[DFT-r2SCAN] AgInS₂ (silver indium sulfide) (P3m1): Hill shear modulus = 17.40 GPa, isotropic Young's modulus in the Voigt–Reuss–Hill (VRH) scheme = 48.28 GPa, elastic constant C11 = 100.2 GPa, elastic constant C12 = 52.84 GPa, elastic constant C13 = 50.98 GPa
[DFT-PBEsol] Ga₂AlPTe₃ (Cm): Hill shear modulus = 26.45 GPa, isotropic Young's modulus in the Voigt–Reuss–Hill (VRH) scheme = 66.36 GPa, Voigt-Reuss-Hill Poisson ratio ν_VRH = 0.254, aggregate compressional wave velocity VP = 3.975 km s⁻¹, speed of sound (shear waves, polycrystal) = 2.281 km s⁻¹, elastic Debye temperature θD = 251.2 K
[PET-OMAD-S (machine-learned potential)] AuAs (gold arsenide) (Cmcm): Hill shear modulus = 12.41 GPa, isotropic Young's modulus in the Voigt–Reuss–Hill (VRH) scheme = 35.28 GPa, Voigt-Reuss-Hill Poisson ratio ν_VRH = 0.422, aggregate compressional wave velocity VP = 2.929 km s⁻¹, speed of sound (shear waves, polycrystal) = 1.076 km s⁻¹, elastic Debye temperature θD = 131.7 K
[MACE-MPA-0 (machine-learned potential)] intermetallic MoNiCu₂ (P4mm): Hill shear modulus = 58.29 GPa, isotropic Young's modulus in the Voigt–Reuss–Hill (VRH) scheme = 157.0 GPa, elastic constant C11 = 255.6 GPa, elastic constant C12 = 120.8 GPa, elastic constant C13 = 142.0 GPa, elastic constant C33 = 216.7 GPa
[PET-OMat-S (machine-learned potential)] TaCuGe (tantalum copper germanide) (P6₃/mmc): Hill shear modulus = 54.53 GPa, isotropic Young's modulus in the Voigt–Reuss–Hill (VRH) scheme = 146.6 GPa, elastic constant C11 = 213.6 GPa, elastic constant C12 = 124.5 GPa, elastic constant C13 = 133.5 GPa, elastic constant C33 = 202.9 GPa
[PET-MAD-S 1.6 (machine-learned potential)] Hg₄SSeTe₂ (P4̄2m): Hill shear modulus = 12.42 GPa, isotropic Young's modulus in the Voigt–Reuss–Hill (VRH) scheme = 34.05 GPa, elastic constant C11 = 52.56 GPa, elastic constant C12 = 39.82 GPa, elastic constant C13 = 39.26 GPa, elastic constant C33 = 52.78 GPa
[PET-OMat-S (machine-learned potential)] NbMoAs₂ (niobium molybdenum arsenide) (Imm2): Hill shear modulus = 84.62 GPa, isotropic Young's modulus in the Voigt–Reuss–Hill (VRH) scheme = 217.8 GPa, Voigt-Reuss-Hill Poisson ratio ν_VRH = 0.287, aggregate compressional wave velocity VP = 5.870 km s⁻¹, speed of sound (shear waves, polycrystal) = 3.209 km s⁻¹, elastic Debye temperature θD = 413.4 K
[PET-OMAD-S (machine-learned potential)] VTa2NbC4 (Pmmm): Hill shear modulus = 159.5 GPa, isotropic Young's modulus in the Voigt–Reuss–Hill (VRH) scheme = 405.2 GPa, Voigt-Reuss-Hill Poisson ratio ν_VRH = 0.270, aggregate compressional wave velocity VP = 6.797 km s⁻¹, speed of sound (shear waves, polycrystal) = 3.814 km s⁻¹, elastic Debye temperature θD = 577.4 K
[Stillinger-Weber (force field)] Cd₆Se₃STe₂ (C2): Hill shear modulus = 26.83 GPa, isotropic Young's modulus in the Voigt–Reuss–Hill (VRH) scheme = 68.18 GPa, highest phonon frequency at q = 0 for the cell used in the calculation = 341.6 cm⁻¹, E_mix (ref. Cd₃Se₂Te and Cd₃S₂Te, both I4̄m2) = 1.267 meV atom⁻¹, Voigt-Reuss-Hill Poisson ratio ν_VRH = 0.271, aggregate compressional wave velocity VP = 3.872 km s⁻¹
[PET-OMAD-S (machine-learned potential)] intermetallic ZrAg₂In (F4̄3m): Hill shear modulus = 22.31 GPa, isotropic Young's modulus in the Voigt–Reuss–Hill (VRH) scheme = 62.39 GPa, elastic constant C11 = 110.9 GPa, elastic constant C12 = 98.24 GPa, elastic constant C44 = 48.13 GPa, Voigt-Reuss-Hill Poisson ratio ν_VRH = 0.399
[PET-OMat-S (machine-learned potential)] ordered Hf₀.₅Zr₁.₅Cu (P4mm): Hill shear modulus = 44.59 GPa, isotropic Young's modulus in the Voigt–Reuss–Hill (VRH) scheme = 117.1 GPa, elastic constant C11 = 163.4 GPa, elastic constant C12 = 63.66 GPa, elastic constant C13 = 84.63 GPa, elastic constant C33 = 146.0 GPa
[PET-OMAD-S (machine-learned potential)] ZrTe₂ (zirconium telluride) (C2/m): Hill shear modulus = 27.38 GPa, isotropic Young's modulus in the Voigt–Reuss–Hill (VRH) scheme = 66.75 GPa, Voigt-Reuss-Hill Poisson ratio ν_VRH = 0.219, aggregate compressional wave velocity VP = 3.391 km s⁻¹, speed of sound (shear waves, polycrystal) = 2.034 km s⁻¹, elastic Debye temperature θD = 218.1 K
[DFT-PBEsol] CuInSe₂ (copper indium selenide) (P3m1): Hill shear modulus = 18.54 GPa, isotropic Young's modulus in the Voigt–Reuss–Hill (VRH) scheme = 50.35 GPa, relative energy vs. the I4̄2d polymorph = 60.26 meV atom⁻¹, Voigt-Reuss-Hill Poisson ratio ν_VRH = 0.358, aggregate compressional wave velocity VP = 3.804 km s⁻¹, speed of sound (shear waves, polycrystal) = 1.788 km s⁻¹ [measured: CuInSe2 (I-42d): shear modulus = 21.81 GPa (polycrystal, 295 K, from pulse-echo speeds of sound), Poisson's ratio = 0.35 (polycrystal, 295 K, from pulse-echo speeds of sound), longitudinal speed of sound = 4.143 km/s (polycrystal, 295 K, ultrasonic pulse-echo), transverse speed of sound = 1.982 km/s (polycrystal, 295 K, ultrasonic pulse-echo); CuInSe2 (chalcopyrite, I-42d): Young's modulus = 68.8 GPa (ultrasound)]
[PET-OMat-S (machine-learned potential)] CoPdAs (cobalt palladium arsenide) (F4̄3m): Hill shear modulus = 26.47 GPa, isotropic Young's modulus in the Voigt–Reuss–Hill (VRH) scheme = 74.58 GPa, elastic constant C11 = 163.3 GPa, elastic constant C12 = 122.8 GPa, elastic constant C44 = 31.63 GPa, Voigt-Reuss-Hill Poisson ratio ν_VRH = 0.409
[DFT-PBEsol] TiSi₄C₅ (Imm2): Hill shear modulus = 118.7 GPa, isotropic Young's modulus in the Voigt–Reuss–Hill (VRH) scheme = 299.1 GPa, Voigt-Reuss-Hill Poisson ratio ν_VRH = 0.260, aggregate compressional wave velocity VP = 10.41 km s⁻¹, speed of sound (shear waves, polycrystal) = 5.928 km s⁻¹
[PET-OMat-S (machine-learned potential)] Ca6Mg2CuAg3 (I4mm): Hill shear modulus = 13.53 GPa, isotropic Young's modulus in the Voigt–Reuss–Hill (VRH) scheme = 35.18 GPa, highest phonon frequency at q = 0 for the cell used in the calculation = 190.8 cm⁻¹, E_mix (ref. Ca₃MgAg₂ and Ca₃MgCu₂, both P4/mmm) = 3.789 meV atom⁻¹, Voigt-Reuss-Hill Poisson ratio ν_VRH = 0.300, aggregate compressional wave velocity VP = 3.699 km s⁻¹
[DFT-PBEsol] La₃SnP₄ (lanthanum tin phosphide) (Pm3̄m): Hill shear modulus = 35.66 GPa, isotropic Young's modulus in the Voigt–Reuss–Hill (VRH) scheme = 92.15 GPa, highest phonon frequency at q = 0 for the cell used in the calculation = 232.6 cm⁻¹, Voigt-Reuss-Hill Poisson ratio ν_VRH = 0.292, aggregate compressional wave velocity VP = 4.791 km s⁻¹, speed of sound (shear waves, polycrystal) = 2.596 km s⁻¹
[PET-OMAD-S (machine-learned potential)] SrCu₂Si₂ (strontium copper silicide) (Fmmm): Hill shear modulus = 59.18 GPa, isotropic Young's modulus in the Voigt–Reuss–Hill (VRH) scheme = 144.4 GPa, elastic constant C11 = 170.0 GPa, elastic constant C12 = 31.22 GPa, elastic constant C13 = 52.35 GPa, elastic constant C33 = 162.3 GPa
[SevenNet-l3i5 (machine-learned potential)] ScCuIn (F-43m): Hill shear modulus = 15.92 GPa, isotropic Young's modulus in the Voigt–Reuss–Hill (VRH) scheme = 44.07 GPa, elastic constant C11 = 102.8 GPa, elastic constant C12 = 44.15 GPa, elastic constant C44 = 10.31 GPa, Voigt-Reuss-Hill Poisson ratio ν_VRH = 0.385
[PET-OMat-S+D3(BJ) (machine-learned potential)] InGaS2 (P3m1): Hill shear modulus = 17.14 GPa, isotropic Young's modulus in the Voigt–Reuss–Hill (VRH) scheme = 42.93 GPa, elastic constant C11 = 86.83 GPa, elastic constant C12 = 28.22 GPa, elastic constant C13 = 11.26 GPa, elastic constant C33 = 28.91 GPa
[PET-MAD-S 1.6 (machine-learned potential)] Hf4AuGaN2 (P-6m2): Hill shear modulus = 89.76 GPa, isotropic Young's modulus in the Voigt–Reuss–Hill (VRH) scheme = 226.4 GPa, elastic constant C11 = 274.2 GPa, elastic constant C12 = 82.09 GPa, elastic constant C13 = 110.1 GPa, elastic constant C33 = 268.9 GPa
[SevenNet-l3i5 (machine-learned potential)] In₄PAsSb₂ (P4̄m2): Hill shear modulus = 18.10 GPa, isotropic Young's modulus in the Voigt–Reuss–Hill (VRH) scheme = 47.66 GPa, elastic constant C11 = 69.47 GPa, elastic constant C12 = 25.05 GPa, elastic constant C13 = 34.02 GPa, elastic constant C33 = 64.20 GPa
[MACE-MPA-0 (machine-learned potential)] intermetallic VGaRu₂ (P4/mmm): Hill shear modulus = 116.1 GPa, isotropic Young's modulus in the Voigt–Reuss–Hill (VRH) scheme = 299.7 GPa, elastic constant C11 = 383.7 GPa, elastic constant C12 = 170.6 GPa, elastic constant C13 = 162.6 GPa, elastic constant C33 = 387.1 GPa
[PET-OMAD-S (machine-learned potential)] ordered PtSi₀.₅Ge₀.₅ (Pmc2₁): Hill shear modulus = 52.60 GPa, isotropic Young's modulus in the Voigt–Reuss–Hill (VRH) scheme = 143.3 GPa, highest phonon frequency at q = 0 for the cell used in the calculation = 379.8 cm⁻¹, E_mix (ref. PtSi and PtGe, both Pnma) = 15.57 meV atom⁻¹, Voigt-Reuss-Hill Poisson ratio ν_VRH = 0.362, aggregate compressional wave velocity VP = 4.301 km s⁻¹